In the lab, Mg2SiO4 (Pnma) shows an optical gap of 7.5 eV (forsterite, single crystal, onset of absorption, possibly excitonic, band gap may be higher, optical transmission). When olivine Mg2SiO4 is calculated with HSE06@PBE, the calculated smallest direct gap is 6.627 eV. Experiment gives unstrained GaN (zincblende, F-43m) a band gap of 3.23 eV (direct, modulated photoreflectance). We ran HSE06@PBE on zincblende GaN (+1.5% biaxial strain in the (001) plane, other dimensions held) and found that its calculated smallest direct gap is 2.477 eV. We ran AM05 on Ga2YSc2N5 (R3m) and found that its calculated smallest direct gap is 1.354 eV. We ran GGA-PBEsol on Cs2TeI6 (Fm-3m) (-1% uniaxial strain along [111]) and found that its calculated smallest direct gap is 1.492 eV. When LuCaNa3Se4 (P-43m) is calculated with rSCAN, the calculated smallest direct gap is 3.164 eV. We ran PBE0@PBE on ZnCaSi2O6 clinopyroxene (+0.75% shear strain between [100] and [010]) and found that its calculated smallest direct gap is 7.264 eV. We ran PBE0@PBE on Al2GaInN4 (I-4) (+1.2% uniaxial strain along [100]) and found that its calculated smallest direct gap is 4.066 eV. When Mo2W2S7Se (Cm) (-1.2% biaxial strain in the (100) plane) is calculated with GFN1-xTB (tight binding), the calculated smallest direct gap is 1.549 eV. We ran revPBE+D3(BJ) on TeSe5 (P1) (-1% uniaxial strain along [001]) and found that its calculated smallest direct gap is 0.361 eV. Measurements on BP (F-43m) find a smallest direct gap of 4.25 eV (film, photo- and electroreflectance). When wurtzite BP (P63mc) (-1% biaxial strain in the (0001) plane) is calculated with GLLB-SC, the calculated smallest direct gap is 3.368 eV. When AlInPSb (Pmm2) (+1.5% biaxial strain in the (010) plane) is calculated with HSE06, the calculated smallest direct gap is 0.846 eV. When GeSi3O8 (Immm) (-1.5% biaxial strain in the (001) plane) is calculated with HSE06@PBE, the calculated smallest direct gap is 6.187 eV.